DFT results

PBEsol predicts that the tantalum ruthenium oxide TaRuO4 (space group Cmmm) has a formation enthalpy of -2.00 eV per atom.
AM05+SOC gives P-Ti3AlC (remark: doubtful: it includes the strain energy of another functional's geometry) a formation enthalpy of -0.63 eV per atom.
optB88-vdW predicts that ordered Si0.5Sn0.5 (space group Pm-3m) has a formation enthalpy of 0.63 eV per atom.
MACE-MPA-0 (machine-learned potential) predicts that rock-salt CdS (space group Fm-3m) (remark: doubtful: it includes the strain energy of another functional's geometry) has a formation enthalpy of -0.50 eV per atom. When CdS (hexagonal, P63mc) is measured, the formation enthalpy is -161.9 kJ/mol.
MACE-MPA-0 (machine-learned potential) predicts that the Ir-Pt-Ni compound Ir6PtNi (space group P-6m2) has a formation enthalpy of 0.11 eV per atom.
PBEsol predicts that the tantalum niobium molybdenum phosphide TaNbMo2P4 (space group P3m1) has a formation enthalpy of -0.87 eV per atom.
PET-OMat-S (machine-learned potential) predicts that the Gd-Pt compound GdPt2 (space group Fd-3m) has a formation enthalpy of -1.11 eV per atom. In experiments on it, the formation enthalpy is -299.9 kJ/mol (powder, direct synthesis calorimetry).
PBEsol predicts that a two-dimensional structure of ordered In0.5Ga0.5Te has a formation enthalpy of -0.26 eV per atom.
PBE gives TiMn2Ir5B2 (space group P4/mbm) a formation enthalpy of -0.36 eV per atom.
r2SCAN gives the potassium antimonide KSb2 (space group Fd-3m) (remark: doubtful) a formation enthalpy of -0.29 eV per atom.
PBE+U predicts that the strontium cobalt niobium oxide Sr4CoNbO8 (space group Cmmm) has a formation enthalpy of -2.91 eV per atom.
rev-vdW-DF2 gives WPBr (space group P-6m2) a formation enthalpy of 0.10 eV per atom.
PBE predicts that the strontium hafnium zirconium oxide Sr2HfZrO6 (space group C2/m) (remark: doubtful: it includes the strain energy of another functional's geometry) has a formation enthalpy of -3.31 eV per atom.
PBEsol gives the Mn-Fe-Ni compound Mn2FeNi3 (space group Pmmm) (remark: doubtful) a formation enthalpy of 0.02 eV per atom.
r2SCAN+SOC gives ordered Sn0.2Ge0.2Si0.6 (space group R3m) (remark: doubtful: it includes the strain energy of another functional's geometry) a formation enthalpy of 0.12 eV per atom.
MACE-MPA-0 (machine-learned potential) predicts that Ba3SrO2Cl4 (space group Cm) has a formation enthalpy of -2.70 eV per atom.
PET-MAD-S 1.6 (machine-learned potential) gives the thallium indium nitride TlInN2 (space group P3m1) a formation enthalpy of 0.36 eV per atom.
MACE-MPA-0+D3(BJ) (machine-learned potential) gives Hf3N4 (space group I-43d) a formation enthalpy of -1.56 eV per atom.
SevenNet-0 (machine-learned potential) gives the Co-Cu compound CoCu (space group Cmmm) a formation enthalpy of 0.17 eV per atom.
PBEsol gives ordered InP0.5As0.5 (space group P3m1) (P3m1-ordered, unlike-pair fraction 33%) a formation enthalpy of -0.21 eV per atom.
PBE+D3(BJ) gives NbMoS2Se2 (space group P-6m2) a formation enthalpy of -0.88 eV per atom.
PBEsol gives calcite-type AlBO3 (space group R-3c) a formation enthalpy of -2.79 eV per atom.
PBE+D3(BJ) predicts that the barium lithium sulfide BaLi2S2 (space group P-3m1) has a formation enthalpy of -1.74 eV per atom.
SCAN predicts that the thallium gallium aluminum antimonide TlGaAlSb3 (space group Imm2) (remark: doubtful: it includes the strain energy of another functional's geometry) has a formation enthalpy of -0.08 eV per atom.